Simulation summary

AlB2N3 [Cmc21], +1% biaxial strain in the (001) plane | DFT (PBEsol) | theoretical band gap: 3.97 eV
CoPt8 [I4/mmm], at 15 GPa | HSE06 hybrid DFT | theoretical band gap: 0.00 eV
N3TaVZr [P3] | r2SCAN meta-GGA | theoretical band gap: 0.00 eV
MgSbSr [I4/mmm], at 8 GPa | SOGGA | theoretical band gap: 0.00 eV
3R-Se2W [R3m] | DD-r2SCANH+SOC | theoretical band gap: 1.39 eV; vs lab value: Se2W (2H, P63/mmc): band gap 1.2 eV
CoRh7 [Fm-3m] | HSE06 hybrid DFT (remark: not the ground state) | theoretical band gap: 0.00 eV
CNNaO [R3m] | PBE0 | theoretical band gap: 6.68 eV
B2Ba2CaO6 [R-3m] | r2SCAN meta-GGA | theoretical band gap: 5.03 eV
beta-Lu2O7Si2, -3% biaxial strain in the (100) plane | DD-RSH-CAM+SOC | theoretical band gap: 8.47 eV; vs lab value: unstrained Lu2O7Si2 (C2/m): optical gap 7.15 eV (10 K, exciton peak in synchrotron VUV luminescence excitation)
GeO4Pt [P2/m] | r2SCAN-L | theoretical band gap: 0.51 eV
beta-Cu2HgI4 [I-42m], -1.5% uniaxial strain along [001] | HSE06 hybrid DFT | theoretical band gap: 1.95 eV; vs lab value: Cu2HgI4 (I-42m): band gap 1.96 eV (film, optical measurement)
CuAl3 [Pm-3m], on the lattice of TiAl3 | HSE06 hybrid DFT | theoretical band gap: 0.00 eV
AgAlCd2Se4 [I-42m] | DFT (PBEsol) | theoretical band gap: 0.71 eV
GaN4Sc3 [Cmmm] | r2SCAN meta-GGA | theoretical band gap: 0.90 eV
NaO9Rb2Ta3 [P-3m1], on the lattice of K2NaTa3O9 | DFT (PBEsol) | theoretical band gap: 2.16 eV
As2CuPdSr2 [P-6m2] | HSE06 hybrid DFT | theoretical band gap: 0.00 eV
AlMoNbTi3 [I4/mmm] | HISS | theoretical band gap: 0.00 eV
NbTaW2 [Immm] | HSEsol | theoretical band gap: 0.00 eV
AlO3Ti [R-3] | SOGGA | theoretical band gap: 0.00 eV
chalcopyrite N2SiZn, -1% biaxial strain in the (001) plane | GLLB-SC | theoretical band gap: 5.19 eV
PdTiZr [P4/nmm] | rev-vdW-DF2 | theoretical band gap: 0.00 eV
Au2MgSnSr [I-4m2] | HSE06 hybrid DFT | theoretical band gap: 0.00 eV
BCRu4Sc2Si2 [Amm2], on the lattice of Sc2Co4BCSi2 | HSE06 hybrid DFT | theoretical band gap: 0.00 eV
AsBr3Sr3 [Pm-3m] | DD-r2SCANH | theoretical band gap: 2.93 eV